First-principles data

* Cd1 Si2 Sr1 Zn1 [I-4m2, No. 119]: SevenNet-l3i5 (machine-learned potential) C44 13.83 GPa, polycrystalline Poisson's ratio ν (Hill average) 0.374, polycrystalline longitudinal sound velocity 3.762 km/s, polycrystalline shear wave velocity 1.689 km/s, ΘD (elastic) 204.8 K
* KRb3SeTe [R3m]: RPA@r2SCAN energy relative to the composition-weighted average of Rb4SeTe and K4SeTe in their R-3m forms 11.34 meV/atom
* Al2 Pt5 Sc1 [I4/mmm, No. 139]: HSE DOS within ~0.2 eV of EF 0.148 states/eV per atom, G_VRH 94.02 GPa, Young's modulus (Voigt–Reuss–Hill average) 245.2 GPa, C11 305.0 GPa, C12 163.2 GPa, C13 161.8 GPa
* PtAgCu2 [P2/m]: GGA-PBEsol atomic volume 13.8 Å^3/atom
* Cu3 Sc1 Y2 [P4/mmm, No. 123]: GGA-PBEsol DOS within ~0.2 eV of EF 0.599 states/eV per atom, G_VRH 39.39 GPa, Young's modulus (Voigt–Reuss–Hill average) 102.1 GPa, C11 130.4 GPa, C12 56.90 GPa, C13 61.85 GPa
* Ru1 V7 [Im-3m, No. 229]: DFT-LDA DOS within ~0.2 eV of EF 1.312 states/eV per atom
* Rh2 Sc1 Si2 [Fmmm, No. 69]: r²SCAN lattice parameter a 5.609 angstrom, b-axis lattice constant 5.612 angstrom, unit-cell parameter c 9.775 angstrom, mass per unit volume 6.626 g/cm3, mean nearest-neighbour (NN) spacing 2.486 angstrom, average nearest-neighbor distance around Rh (CN = 4) 2.358 angstrom
* As1 Bi1 Sb2 Y4 [Cmmm, No. 65]: HSE (remark: without LO-TO splitting) highest-frequency Γ mode without LO–TO splitting 193 cm⁻¹
* Ti4Si3GeSe4 [I-42m]: DFT-LDA atomic volume 15.6 Å^3/atom
* ordered Ba0.5Sr0.5Bi5 [C2/m, No. 12]: GGA-PBEsol mass per unit volume 9.780 g/cm3, mean nearest-neighbour (NN) spacing 3.223 angstrom, lattice parameter a 8.666 angstrom, b-axis lattice constant 11.10 angstrom, unit-cell parameter c 8.601 angstrom, β angle of the conventional unit cell 108.2 degrees
* spinel ZnGa2O4 [Fd-3m, No. 227]: r²SCAN minimum optical phonon frequency ω_min at the Γ point (imaginary modes negative) 133.6 cm⁻¹, average electronic part of the relative permittivity 3.845, static refractive index n(0) averaged over directions 1.961, refractive index difference ne − no 0.000 [experiment: electronic permittivity = 3.78 (single crystal, infrared ellipsometry), refractive index = 2.074 (spinel, single crystal, at 300 nm, ellipsometry)]
* In1 S2 Sc1 [R3m, No. 160]: SG4 C44 25.12 GPa, polycrystalline Poisson's ratio ν (Hill average) 0.255, polycrystalline longitudinal sound velocity 4.617 km/s, polycrystalline shear wave velocity 2.647 km/s, ΘD (elastic) 315.6 K
* As1 Ca1 H1 [Pnma, No. 62]: GGA-PBEsol formation energy -0.70 eV atom⁻¹
* ScTaC2 [R3m]: OFR2 calculated band gap 0.00 eV
* beta-WO3 [Pbcn, No. 60], -1% strain applied along the [100] axis: HSE (remark: without LO-TO splitting) highest-frequency Γ mode without LO–TO splitting 1112 cm⁻¹
* Bi1 In2 La1 S2 Te2 [P2/m, No. 10]: GGA-PBEsol calculated band gap 0.00 eV